{"compound": "monoclinic TiV₃O₈", "space_group": "P2/m", "system": "(001) biaxial strain, ε = -2.25%", "method": "revPBE", "density of states within about 0.4 eV of the Fermi energy [states/eV per atom]": 0.398, "spin polarization P close to the Fermi level [%]": 86.59, "largest atomic spin magnetic moment [Bohr magnetons]": 1.123}
{"compound": "Li2AgVO3", "space_group": "P42/mnm", "method": "PBE+U", "cell length a [Å]": 8.478, "lattice parameter c [Å]": 4.535}
{"compound": "AuSbPBr", "space_group": "P3m1", "system": "at 1 GPa", "method": "LDA", "density of states within about 0.2 eV of the Fermi energy [states/eV per atom]": 0.379}
{"compound": "orthorhombic KScHf₂O₆", "space_group": "Amm2", "system": "at a pressure of 5 GPa", "method": "r²SCAN", "average volume per atom [Å³/atom]": 13}
{"compound": "orthorhombic HfZrWNb₂N₅", "space_group": "Imm2", "method": "PW91", "remark": "doubtful: it includes the strain energy of another functional's geometry", "ΔEf [eV atom⁻¹]": -1.1}
{"compound": "monoclinic ordered Hf₀.₂₅Zr₀.₅Ti₀.₂₅Si", "space_group": "Pm", "system": "(001) biaxial strain, ε = +2%", "method": "GGA-PBE", "cell length a [Å]": 5.343, "lattice constant b [Å]": 3.836, "lattice parameter c [Å]": 6.771, "density [g cm⁻³]": 6.236, "average nearest-neighbor distance ⟨dNN⟩ [Å]": 2.603, "shortest bond length from Ti to its first coordination sphere [Å]": 2.649}
{"compound": "orthorhombic CuAgCr₂Ti₂S₈", "space_group": "Imm2", "system": "ε = +3% along [100], all other strain components zero", "method": "HSE06", "theoretical bandgap energy [eV]": 0.6}
{"compound": "tetragonal NbP", "space_group": "I4₁md", "system": "(001) biaxial strain, ε = +1%", "method": "revPBE", "average volume per atom [Å³/atom]": 16}
{"compound": "HfGeSi2O8", "space_group": "P1", "method": "GGA-PBE", "ΔEf [eV atom⁻¹]": -2.5}
{"compound": "TaMoN", "space_group": "P4/nmm", "system": "+1.6% uniaxial strain along [100]", "measured": "unstrained TaMoN (P4/nmm): volume = 12.34 Å³/atom (diffraction)", "method": "GGA-PBE", "average volume per atom [Å³/atom]": 13}
{"compound": "Heusler Ni2MnSn", "space_group": "Fm-3m", "method": "RPBE", "density of states within about 0.2 eV of the Fermi energy [states/eV per atom]": 0.640, "Fermi-surface average of vF [10⁵ m/s]": 4.616, "spin polarization P close to the Fermi level [%]": -25.99, "largest atomic spin magnetic moment [Bohr magnetons]": 3.527}
{"compound": "orthorhombic FePt₂Co", "space_group": "Pmmm", "method": "GGA-PBEsol", "total magnetic moment per atom [μ_B/atom]": 1.4}
{"compound": "rhombohedral LuFeCrO₄", "space_group": "R3m", "system": "uniaxial strain ε = +3.6% along [0001]", "method": "GGA-PBE", "average volume per atom [Å³/atom]": 12}
{"compound": "NbSiC2", "space_group": "P3m1", "method": "r²SCAN", "density of states within about 0.2 eV of the Fermi energy [states/eV per atom]": 0.322}
{"compound": "rutile TiO2", "space_group": "P42/mnm", "measured": "shear modulus = 111 GPa (rutile), Young's modulus = 283 GPa (rutile, ceramic), Poisson's ratio = 0.28 (rutile)", "method": "GGA-PBEsol", "Hill shear modulus [GPa]": 111.6, "Young's modulus (Voigt–Reuss–Hill average) [GPa]": 287.6, "relative energy E_rel (reference: P3121 structure) [meV per atom]": -103.5, "polycrystalline Poisson's ratio ν (Hill average)": 0.288}
{"compound": "AlB2-type YB₂", "system": "(0001) biaxial strain, ε = -2%", "measured": "unstrained YB2 (P6/mmm): volume = 11.98 Å³/atom (diffraction)", "method": "PET-MAD-S 1.6 (machine-learned potential)", "average volume per atom [Å³/atom]": 12}
{"compound": "LaSc2S4I", "space_group": "P4/mmm", "method": "WC", "theoretical minimum direct band gap [eV]": 0.681}
{"compound": "monoclinic NaSi", "space_group": "C2/c", "system": "(001) biaxial strain, ε = +2.4%", "measured": "NaSi (C2/c): a = 12.16, b = 6.55, c = 11.14 Å (powder XRD, on the paper's own axes)", "method": "GGA-PBEsol", "cell length a [Å]": 12.17, "lattice constant b [Å]": 6.538, "lattice parameter c [Å]": 10.90, "density [g cm⁻³]": 1.792, "average nearest-neighbor distance ⟨dNN⟩ [Å]": 2.655, "shortest bond length from Si to its first coordination sphere [Å]": 2.392}
{"compound": "tetragonal ordered ZnS₀.₅Se₀.₅", "space_group": "P4̄m2", "method": "GGA-PBEsol", "frequency of the lowest Γ-point optical mode (negative values denote imaginary frequencies) [1/cm]": 69.89, "average high-frequency dielectric constant": 6.722}
{"compound": "BeZn3O4", "space_group": "Cm", "method": "LDA", "average volume per atom [Å³/atom]": 10}
{"compound": "MgCdTe2", "space_group": "P3m1", "method": "GGA-PBE", "frequency of the lowest Γ-point optical mode (negative values denote imaginary frequencies) [1/cm]": 33.80}
{"compound": "MnP-type FeAs", "space_group": "Pnma", "measured": "a = 5.456, c = 6.031 Å (MnP-type (B31) orthorhombic, 4 K, Pnma setting, neutron powder diffraction, on the paper's own axes), density = 7.85 g/cm³ (300 K)", "method": "GGA-PBEsol", "cell length a [Å]": 5.382, "lattice constant b [Å]": 3.219, "lattice parameter c [Å]": 5.960, "density [g cm⁻³]": 8.410, "average nearest-neighbor distance ⟨dNN⟩ [Å]": 2.304}
{"compound": "full-Heusler TiCo₂Sn", "method": "GGA-PBE", "remark": "doubtful", "density of states within about 0.2 eV of the Fermi energy [states/eV per atom]": 0.299, "spin polarization P close to the Fermi level [%]": 78.24}
{"compound": "ferroelectric orthorhombic ZrO₂", "system": "uniaxial strain ε = +1.2% along [100]", "measured": "unstrained ZrO2 (Pca21): volume = 11.28 Å³/atom (diffraction)", "method": "rigid-ion Morse (force field)", "average volume per atom [Å³/atom]": 11}